scheelite HfGeO4, (001)-oriented surface, d_slab = 5.2 Å
functional: GGA-PBEsol
average nearest-neighbor distance ⟨d_NN⟩: 1.843 angstrom
film thickness measured between the outermost atomic centers: 4.372 angstrom
smallest interatomic separation: 1.797 angstrom

rhombohedral InTe (R3m), two-dimensional structure, 1-layer-thick film
functional: PBE0@PBE
calculated smallest valence-to-conduction band gap at the same k-point: 2.908 eV
measured: InTe (P63/mmc): band gap 1.8 eV (film, 2 layers, scanning tunnelling spectroscopy)

Janus PtSSe (P3m1), sheet, 1 layer
functional: PBE+D3(BJ)
remark: doubtful
E_vac − E_CBM: 4.83 eV

monoclinic Al4N3P (Pm), N_P⁰, +1.5% biaxial strain in the (001) plane of the ordered structure, 32-atom supercell
functional: HSE06@PBE
calculated max. energy gap near E_F: 2.146 eV
calculated HOMO-LUMO energy gap ΔE_HL: 2.146 eV

anatase-type ZrO2, (001)-oriented surface, d_slab = 5.4 Å
functional: rigid-ion Morse (force field)
surface energy σ: 1.69 J/m2
measured: ZrO2 (phase not stated): mean surface energy 0.6 J/m²

Hf3NbC4 (R-3m)
functional: r²SCAN
mean density of states in a window of roughly ±0.2 eV centred on E_F: 0.227 states/eV per atom

monoclinic Cd2Bi2S4IBr (Cm)
functional: r2SCAN+rVV10
remark: doubtful: it includes the strain energy of another functional's geometry
formation energy: -0.76 eV atom⁻¹

HfZrS3Se (Pm), Cl substituting for S (site 3 of 3), 1 in 12
functional: SevenNet-l3i5 (machine-learned potential)
remark: doubtful: it includes the strain energy of another functional's geometry
ΔE_sub: -0.68 eV

SnHfSiO6 (P2)
functional: MACE-MPA-0 (machine-learned potential)
remark: doubtful: the cell and its end members may not have kept one structure
energy of mixing ΔE_mix (reference states: SnSi2O6 and SnHf2O6, both in space group C222): 12.56 meV/atom

monoclinic CdHgZr2P3Cl3 (Cm)
functional: PBE+D3(BJ)
hole eff. mass (directional harmonic avg.): 0.649 m_0
Γ-point frequency of the computational cell's topmost phonon branch: 350.0 cm-1

InSb3Se2Te4 (Cm), (010) surface, 4.2 Å film
functional: GGA-PBE
ionization potential (IP): 5.06 eV

NbMn (Cmmm), (010) surface, 6.8 Å film
functional: GGA-PBE
mean density of states in a window of roughly ±0.2 eV centred on E_F: 0.990 states/eV per atom
spin polarization ratio near the Fermi energy: -3.42 %
highest spin moment of any atom: 2.179 μB

Sb4Se3Te3 (C2/m)
functional: GGA-PBE
cell volume per atom: 31.9 Å3/atom

CoCuSn2 (P-3m1), Zn substituting for Co, 25% Zn
functional: GGA-PBEsol
mean density of states in a window of roughly ±0.4 eV centred on E_F: 0.552 states/eV per atom

orthorhombic SnGeSeTe (Pmc21), two-dimensional structure, layer count 2
functional: GLLB-SC
calculated energy gap: 1.28 eV

orthorhombic InAlPSb (Pmm2)
functional: GGA-PBE
calculated max. energy gap near E_F: 0.324 eV
calculated HOMO-LUMO energy gap ΔE_HL: 0.324 eV

NaBiO3 (R-3c)
functional: HSE06@PBE
calculated energy gap: 1.31 eV
measured: NaBiO3 (R-3): band gap 2.6 eV

orthorhombic KLiAu2S2 (Amm2), (010)-oriented surface, d_slab = 5.9 Å
functional: GGA-PBE
remark: doubtful: the cells may differ in a second way, such as a distortion that only some of them made, so their differences needn't come from the stated change
calculated energy gap: 2.01 eV

orthorhombic MgZrTiO5 (Amm2), N_O (next to 2 Mg and 2 Ti), 5% N doping
functional: PBE0
calculated HOMO-LUMO energy gap ΔE_HL: 3.212 eV
total spin moment per cell: 1 μB
highest spin moment of any atom: 0.551 μB

monoclinic PtPdGeSi (Pm), Ga_Ge (site 2 of 2), 25% Ga doping
functional: r²SCAN
lattice parameter along the a axis: 5.654 angstrom
lattice parameter b: 3.573 angstrom
length of lattice vector c: 6.158 angstrom
mean dopant–neighbour distance over the 8 closest atoms: 2.674 angstrom
volume change per atom: -0.659 %

tetragonal HfGe2TiO8 (I-4)
functional: MACE-MPA-0+D3(BJ) (machine-learned potential)
G_VRH: 81.37 GPa
Young's modulus (Voigt–Reuss–Hill average): 216.7 GPa
single-crystal elastic constant C11: 422.4 GPa
single-crystal elastic constant C12: 157.2 GPa
single-crystal elastic constant C13: 133.4 GPa
single-crystal elastic constant C33: 280.7 GPa

tetragonal Ta4RuNi (I422)
functional: GGA-PBE
cell volume per atom: 16.5 Å3/atom

monoclinic YScTaNbO8 (C2)
functional: WC
remark: doubtful: it includes the strain energy of another functional's geometry
energy of mixing ΔE_mix (reference states: Y2TaNbO8 and Sc2TaNbO8, both in space group C2): 11.34 meV/atom

rock-salt MgS (Fm-3m)
functional: GGA-PBEsol
cell volume per atom: 17.8 Å3/atom
measured: volume 17.61 Å³/atom (diffraction)